| formula | symmetry | case | method | remark | result | experimental value |
|---|---|---|---|---|---|---|
| Ru2Co2CuAl5 | P4/mmm | - | r2SCAN | doubtful | average DOS within approximately ±0.2 eV of the Fermi level 0.316 states/eV per atom | - |
| lead hafnate (PbHfO3) | C2/m | (110) surface plane, 11.2 Å thick layer | r2SCAN+rVV10 | - | calculated band gap 2.98 eV | bulk PbHfO3 (perovskite, Pbam): band gap 3.4 eV (optical measurement) |
| Ti2VC2 | C2/m | - | r2SCAN | - | average DOS within approximately ±0.2 eV of the Fermi level 0.574 states/eV per atom | - |
| BaAg2Sn2 | I4/mmm | - | HSE06 | - | average DOS within approximately ±0.2 eV of the Fermi level 0.317 states/eV per atom | - |